Computed values

Calculations on Sr3Ge4 (Immm) with DFT (r2SCAN) yield a 4s orbital population per Ge atom (occupied states) of 1.5, a barycentre of the filled part of the Ge 4s band referenced to the Fermi energy of -8.67 eV, a 4p orbital population per Ge atom (occupied states) of 3.3 and a barycentre of the filled part of the Ge 4p band referenced to the Fermi energy of -2.75 eV.
Calculations on trigonal KNpPuBr6 (No. 163) with r2SCAN+U yield a mean atoms-in-molecules (AIM) charge on K of 0.87 e, a mean atoms-in-molecules (AIM) charge on Np of 1.96 e, a mean atoms-in-molecules (AIM) charge on Pu of 1.56 e and a mean atoms-in-molecules (AIM) charge on Br of -0.73 e.
Calculations on monoclinic MgCo2Cl6 (No. 12) with r2SCAN+U+rVV10 shifted to the HSE06 gap yield a threshold energy for direct absorption of 1 per micrometer of 4.59 eV, a calculated offset of the absorption onset above the band gap of 0.08 eV, a threshold energy for direct absorption of 10 per micrometer of 4.78 eV, an optical absorption coefficient for vertical transitions at a wavelength of 589 nm of 0.00 per μm and a maximum theoretical PV efficiency for a 0.5-micrometer-thick absorber (direct absorption only) of 0.0 %.
Calculations on cubic Ba4Nb3VO12 (No. 229) with r2SCAN+U yield a magnetic moment on the niobium atom of -0.08 μB and a magnetic moment on the vanadium atom of 1.95 μB.
Calculations on orthorhombic Ca2Ga3Si (No. 25) with DFT (r2SCAN) yield a σ_abs/V for a small spherical nanoparticle in water at λ = 400–700 nm of 11 μm²/μm³ and a σ_abs/V for a small spherical nanoparticle in water at λ = 700–1350 nm of 7.1 μm²/μm³.
With DFT (r2SCAN), we obtain for ZrPd6Zn5 (Cmmm) a mean atoms-in-molecules (AIM) charge on Zr of 1.75 e, a mean atoms-in-molecules (AIM) charge on Pd of -0.60 e and a mean atoms-in-molecules (AIM) charge on Zn of 0.37 e.
Calculations on monoclinic Ba2Ce3Se8 (No. 12) with r2SCAN+rVV10 yield an occupied Se 4p band center relative to the valence band maximum of -1.22 eV.
With r2SCAN+rVV10, we obtain for orthorhombic RhTe5 (No. 65) a mean Rh Bader volume of 19.1 Å³ and a mean Te Bader volume of 31.0 Å³.
With DFT (r2SCAN), we obtain for monoclinic scandium(III) selenide (No. 15) a conduction-band density-of-states effective mass of 0.59 m_0, an effective density of states in the conduction band at 300 K of 1.1e+19 cm⁻³, a splitting between the lowest and second-lowest conduction bands of 0.91 eV, an effective mass (holes) of 0.42 m_0, a m*_DOS,h of 0.45 m_0 and an effective DOS N_v (T = 300 K) of 7.7e+18 cm⁻³.
In the lab, AgBePO4 (P21/c) shows a volume of 11.12 Å³/atom (diffraction). With DFT (r2SCAN), we obtain for tetragonal AgBePO4 (No. 82) a volume per atom of 11.9 Å³ per atom.
Calculations on monoclinic Ba(IO3)2·H2O (No. 15) with DFT (r2SCAN) yield a mean atoms-in-molecules (AIM) charge on Ba of 1.71 e, a mean atoms-in-molecules (AIM) charge on H of 0.62 e, a mean atoms-in-molecules (AIM) charge on I of 2.64 e and a mean atoms-in-molecules (AIM) charge on O of -1.18 e.
With DFT (r2SCAN), we obtain for monoclinic Sc4NiRh (No. 15) a density of states at the Fermi energy of 0.94 per eV per atom.
Calculations on hexagonal CrFeIr (No. 187) with DFT (r2SCAN) yield a density of states at the Fermi energy of 0.49 per eV per atom.
With DFT (r2SCAN), we obtain for MgAg6Ga2 (C2/m) a mean Mg Bader volume of 6.0 Å³, a mean Ag Bader volume of 18.8 Å³ and a mean Ga Bader volume of 17.3 Å³.
Calculations on MgGa2O4 (Cm) with DFT (r2SCAN) yield an E(VB) − E(VB−1) of 0.00 eV.
Calculations on monoclinic KHfO(AsO4) (No. 15) with DFT (r2SCAN) yield a convex hull distance ΔE_hull of 35 meV/atom, an E_coh per atom of 5.51 eV/atom, a density ρ of 5.39 g/cm3 and a heat of formation with spin-orbit effects included of -2.475 eV/atom.